First-principles data

Task: estimate the r2SCAN result for Zn$_2$Ga$_3$AlO$_8$ [R$\bar{3}$m, #166] ((0001) in-plane biaxial strain of +1.5%).
Answer: volume 10.3 Å³ per atom

Task: estimate the HSE06 result for WCo$_2$B$_4$ [Immm, #71].
Answer: volume 8.0 Å³ per atom

Q: What does LDA give for cesium hexachloroantimonate(V) [R$\bar{3}$, #148]?
A: The volume is 26.6 Å³ per atom.

Q: What does PBEsol give for HfTiGe$_2$O$_8$ [I$\bar{4}$, #82]?
A: The volume is 9.8 Å³ per atom.

Q: What does rev-vdW-DF2 give for hexagonal Sb$_2$Te [P$\bar{3}$m1, #164] ((0001) in-plane biaxial strain of +3%)?
A: The volume is 32.8 Å³ per atom.

Q: What does r2SCAN give for stannic oxide [Pnma, #62]?
A: The volume is 11.6 Å³ per atom.
As measured, SnO2 (P42/mnm) has a volume of 11.92 Å³/atom (diffraction).

Q: What does PBEsol give for HgAl$_4$Sb$_4$S [R3m, #160]?
A: The volume is 28.4 Å³ per atom.

Q: What does r2SCAN give for Na$_2$SnSTe$_2$ [P3m1, #156]?
A: The volume is 27.8 Å³ per atom.